Simulation summary

[r2SCAN+rVV10] HfTeS in P3m1: shear modulus = 22 GPa, Young's modulus = 54 GPa
[RPBE] Al3Si in Pm-3m, #221, (111) surface plane, slab: large: adsorption energy of F by RPBE = -1.285 eV
[r2SCAN] TiSnO4 in Cmmm, #65, (110) surface plane: surface energy = 1.22 J/m2
[r2SCAN] V2O3(SeO4)2 in C2/c, #15: density = 3.70 g/cm³, energy above competing phases = 28 meV/atom, cohesive energy = 4.47 eV/atom
[r2SCAN+rVV10] (NO2)8Pd(AsF6)7F6 in P-1, #2 (remark: the magnetic order is undecided): largest atomic moment = 0.39 μB, magnetisation = 0.01 T, lead of parallel spins over the best other order = 0.0 meV per magnetic atom
[r2SCAN+rVV10] CaMoO4 in I4_1/amd, #141, (100) surface plane: semilocal electron affinity = 3.97 eV, semilocal ionisation energy = 8.15 eV
[r2SCAN+U] Li4Cr3Ti3Nb2O16 in Cm, #8: shear modulus = 75 GPa, Young's modulus = 194 GPa
[r2SCAN] Ta5Sn in Cmmm, #65: volume = 18.4 Å³/atom
[r2SCAN+rVV10] D024 HfPd3 in P6_3/mmc, #194: elongation of the equilibrium shape = 1, flatness of the equilibrium shape = 1.046, share of the equilibrium shape on its main form of face = 29 %, mean surface energy of the equilibrium shape = 2.38 J/m², formation energy of a 5 nm particle = -0.605 eV per atom, sphericity of the equilibrium shape = 0.96
[r2SCAN] Zr5O2 in C2/c, #15: shear modulus = 79 GPa, Young's modulus = 201 GPa
[r2SCAN] La3Sn2O in Pnma, #62: formation energy = -1.62 eV/atom
[r2SCAN] Nb5B6 in Cmmm, #65, (010) surface plane (remark: on the first side of (010), next to Nb): energy of H2's fragments side by side in r2SCAN = -2.13 eV
[r2SCAN] Zn3TeS2 in Cc: binding energy of a hydrogen-like donor = 25.6 meV, orbital radius of a hydrogen-like donor = 29.2 Å, static permittivity that screens a point charge = 9.6
[HSE06] In17Mo3AsO36 in P1, #1: volume = 12.3 Å³/atom
[G₀W₀@r2SCAN] KPrPdO3 in C2/m, #12 (remark: 4f levels left out): least direct gap by G0W0 from r2SCAN = 2.73 eV, excess of the least direct gap over the band gap by G0W0 from r2SCAN = 0.36 eV
[r2SCAN] delafossite NdCuO2, (11-20) surface plane (remark: 4f levels left out): semilocal ionisation energy = 4.10 eV, semilocal electron affinity = 1.45 eV
[r2SCAN] Ba2MgCu2 in Immm, (031) surface: work function = 2.34 eV
[HSE06] ordered Cd0.5Zn0.5PbAs2 in I-4, #82: computed band gap = 0.00 eV
[r2SCAN+rVV10] ZnTi6N4 in Cmcm: density = 5.53 g/cm³, energy above competing phases = 23 meV/atom, cohesive energy = 6.17 eV/atom, states at Fermi level = 0.46 per eV per atom
[r2SCAN] anglesite (PbSO4) in Pnma, #62: elongation of the equilibrium shape = 1.14, flatness of the equilibrium shape = 1.08, share of the equilibrium shape on its main form of face = 38 %, mean surface energy of the equilibrium shape = 0.32 J/m², formation energy of a 5 nm particle = -1.552 eV per atom, sphericity of the equilibrium shape = 0.911
[HSE06] BaCuSF in P4/nmm: computed band gap = 2.76 eV [measured: band gap 3.2 eV (optical measurement)]
[PBEsol] Zr5NiSn3 in P6_3/mcm, #193, (10-10) surface plane, no spin: work function = 4.35 eV
[r2SCAN+rVV10] Ra4CoO6 in R-3c, #167: bulk modulus = 81 GPa
[r2SCAN] CuAlP2S6 in R3, #146: density = 2.76 g/cm³, energy above competing phases = 5 meV/atom, cohesive energy = 3.73 eV/atom
[r2SCAN] MgOsO4 in P2_1/c, #14: formation energy = -1.73 eV/atom
[HSE06+D3] Ga2TeS2 in I4_1md, #109: computed least direct gap = 3.12 eV, computed band gap with spin-orbit coupling = 2.80 eV, density = 4.50 g/cm³, energy above competing phases = -9 meV/atom
[r2SCAN] Fe2Ga5 in P4/mbm, #127: shear modulus = 55 GPa, Young's modulus = 140 GPa
[r2SCAN+rVV10] FePdSb6 in Pn-3: shear modulus = 59 GPa, Young's modulus = 147 GPa
[an estimate of Ce³⁺'s light (r2SCAN+U ΔSCF and a learned potential's force constants, scaled to measurement)] Lu2O3 in Pnma, #62 (remark: in a strongly distorted host): estimated energy of Ce³⁺'s 5d-4f emission = 2.12 eV
[r2SCAN] HfZr2Mn8Al in P3m1, #156: formation energy = -0.16 eV/atom
[r2SCAN] NiGeO3 in R-3, #148: bulk modulus = 218 GPa
[RPBE] BaCu2BiSb in P4/nmm, #129, (112) surface plane (remark: relaxed again to a volume 8% larger than its try's): adsorption energy of H by RPBE = 0.18 eV, adsorption energy of S by RPBE = -0.93 eV, adsorption energy of H less that of S by RPBE = 1.11 eV